Computed values

[r2SCAN] monoclinic LiTi₂PbO₆ (space group C2/c, monoclinic): volume = 13.7 Å³/atom
[PBEsol] Ti2TaNbNi2Al10 (space group I4/mmm): formation energy = -0.28 eV/atom
[rVV10] triclinic C₄H₅N₃O₅ (space group P1̄, triclinic), -3.6% equibiaxial strain in (001): energy relative to the unstrained cell = 3.104 meV/atom, mean in-plane stress, positive in tension = -1.462 GPa
[HSE06] monoclinic ordered CdAl₁.₅Ga₀.₅S₄ (space group C2, monoclinic): calculated band gap = 3.84 eV
[N12-SX] AlB3N2P2, sheet: calculated band gap = 2.68 eV
[PET-OMat-S (machine-learned potential)] orthorhombic V₁₁Ir (space group Immm, orthorhombic): formation energy = -0.19 eV/atom
[HSE06] Li4FeN2 (space group Immm) (remark: doubtful: this method may have relaxed the cell to another structure than the given one): net magnetic moment = 0.35 μB/atom
[HSE06] triclinic C₇H₁₀O₅ (space group P1, triclinic): calculated smallest direct gap = 6.653 eV
[r2SCAN] In4Hf2SiO12 (space group P1): mean electron effective mass = 0.33 m_e
[PBEsol] trigonal Mg₃HfCo₈ (space group P3m1, trigonal): formation energy = -0.12 eV/atom
[HSE06] trigonal In₄Al₂P₃As₃ (space group P3m1, trigonal): calculated smallest direct gap = 1.431 eV, median energy of the optical transitions = 4.786 eV
[MACE-MPA-0 (machine-learned potential)] MgCdSi2As4 (space group I-4): volume = 24.4 Å³/atom
[PBEsol] V2Sn (space group I4/mmm), +4.5% biaxial strain in the (001) plane, other dimensions held: calculated band gap = 0.00 eV
[r²SCAN+rVV10] quaternary Heusler CrFeCoGe (space group F-43m): elastic constant C12 = 201.6 GPa, elastic constant C44 = 151.7 GPa, largest spin moment on one atom = 2.011 μB, orbital moment of the most magnetic element = -0.012 μB, Poisson's ratio (Hill average) = 0.347
[SCAN0] MgGeO3 (space group P21/m): calculated band gap = 6.22 eV; vs lab value: MgGeO3 (Pbca): optical gap = 5.68 eV (polycrystal, 295 K, diffuse reflectance)
[SevenNet-l3i5 (machine-learned potential)] W3CP (space group Cmcm) (remark: doubtful: it relaxed to a cell whose proportions differ from the given one's by over 8%): formation energy = -0.06 eV/atom
[PET-OMat-S (machine-learned potential)] rhombohedral Ta₂RuCo₃ (space group R3̄m, rhombohedral): formation energy = -0.19 eV/atom
[rMS-RPBEl] tetragonal Rh₅Fe (space group P4/mmm, tetragonal), at p = 10 GPa (remark: not the ground state): net magnetic moment = 0.43 μB/atom
[r²SCAN+SOC] tetragonal Sr₂CoPt₃Si₄ (space group P4̄m2, tetragonal): net magnetic moment = 0.11 μB/atom
[r²SCAN+D3(BJ)] monoclinic AgSe₂O₅ (space group C2/c, monoclinic): lattice constant a = 12.31 Å, lattice constant b = 5.577 Å, lattice constant c = 7.439 Å, density = 4.797 g/cm³, mean distance to the nearest neighbour = 1.754 Å, β of the conventional cell = 110.4 °
[HSE06] Ta3Co5 (space group Cmmm) (remark: doubtful: it includes the strain energy of another functional's geometry): formation energy = 0.20 eV/atom
[r2SCAN] triclinic Ag₂HgGeSe₂Te₂ (space group P1, triclinic), P1 site ordering, fraction of unlike pairs = 67% (remark: doubtful: the gap is so narrow that the bands may be crossed or inverted): calculated band gap = 0.10 eV
[HSE06] cubic MgSnF₆ (space group Fm3̄m, cubic): calculated smallest direct gap = 7.483 eV
[r2SCAN] monoclinic La₂Pd₃PtAgGa₃ (space group Cm, monoclinic), -2% equibiaxial strain in (001) (remark: doubtful: it relaxed to a cell whose proportions differ from the given one's by over 8%): volume = 19.8 Å³/atom